Computed values

At the GGA-PBEsol level, YGaAl2N4 (P-42m) (+1% uniaxial strain parallel to [001]) shows a mean atomic volume of 12.4 A^3/atom.

At the PET-MAD-S 1.6 (machine-learned potential) level, K2CdHgBr6 (P4/mmm) (at 4.5 GPa) shows a mean atomic volume of 29.8 A^3/atom.

At the PET-OMat-S (machine-learned potential) level, HgCr2S4 (Fd-3m) (-2% uniaxial strain parallel to [001]) shows a mean atomic volume of 19.6 A^3/atom.

According to PBE+D3(BJ), Si3P4 (P63/m) has a mean atomic volume of 21.4 A^3/atom.

At the GGA-PBEsol level, SnSi7C8 (P3m1) (-2% uniaxial strain parallel to [0001]) shows a mean atomic volume of 10.8 A^3/atom.

In the lab, AgGaO2 (Pna21) shows a volume of 13.59 Å³/atom (293 K, diffraction). According to r2SCAN+rVV10, AgGaO2 (P4/mmm) has a mean atomic volume of 12.6 A^3/atom.

According to GGA-PBEsol, CoNiIn (P3m1) (+2% biaxial strain in the (0001) plane) has a mean atomic volume of 13.6 A^3/atom.

According to PET-OMat-S (machine-learned potential), TaW4N5 (R-3m) (external pressure of 8 GPa) has a mean atomic volume of 10.2 A^3/atom.

As measured, unstrained NbN (P-6m2) has a volume of 10.44 Å³/atom (diffraction). At the GGA-PBE level, WC-type NbN (P-6m2) (+1% biaxial strain in the (0001) plane) shows a mean atomic volume of 11.0 A^3/atom.

According to GGA-PBEsol, MoGeSi (I4mm) (under biaxial strain of +2% in the (001) plane) has a mean atomic volume of 14.5 A^3/atom.

At the MACE-MPA-0+D3(BJ) (machine-learned potential) level, InGa2AlO6 (R3) (-3% uniaxial strain parallel to [11-20]) shows a mean atomic volume of 10.1 A^3/atom.

At the PET-OMAD-S (machine-learned potential) level, Mg4SSeTe2 (Imm2) shows a mean atomic volume of 22.4 A^3/atom.

Experimentally, AuIn2 (Fm-3m) has a volume of 22.91 Å³/atom (diffraction). At the MS2 level, AuIn2 (Fm-3m) shows a mean atomic volume of 22.9 A^3/atom.

At the GGA-PBEsol level, Mo3Ti (Pm-3n) shows a mean atomic volume of 15.5 A^3/atom.

According to GGA-PBE, ZrTaCN (P3m1) has a mean atomic volume of 11.7 A^3/atom.

According to GGA-PBEsol, Ti3C2Ge (P63/mmc) has a mean atomic volume of 12.0 A^3/atom.

According to MACE-MPA-0 (machine-learned potential), W2CrO9 (P-3m1) has a mean atomic volume of 13.9 A^3/atom.

In experiments on Ni (Fm-3m) at ambient pressure, the volume is 10.94 Å³/atom (293 K, diffraction). At the r²SCAN level, Ni (external pressure of 6 GPa) shows a mean atomic volume of 10.3 A^3/atom.

At the GGA-PBEsol level, Zr3TiO8 (C222) (under biaxial strain of -0.75% in the (100) plane) shows a mean atomic volume of 13.4 A^3/atom.

At the Tersoff (force field) level, Ge3Si13 (Cm) (under biaxial strain of +0.8% in the (001) plane) shows a mean atomic volume of 20.7 A^3/atom.

According to GGA-PBEsol, SrMgNi4O8 (I-4m2) (without spin polarization) has a mean atomic volume of 12.3 A^3/atom.

Measurements on Mg2Pb (Fm-3m) find a volume of 26.62 Å³/atom (diffraction). At the r²SCAN level, Mg2Pb (Fm-3m) shows a mean atomic volume of 26.9 A^3/atom.

Experimentally, LaSb (Fm-3m) at ambient pressure has a volume of 34.35 Å³/atom (diffraction). At the PET-OMAD-S (machine-learned potential) level, B1 LaSb (external pressure of 2 GPa) shows a mean atomic volume of 33.0 A^3/atom.

At the CHGNet 0.3.0 (machine-learned potential) level, Hf3Nb2Cr3N8 (Pm) shows a mean atomic volume of 10.4 A^3/atom.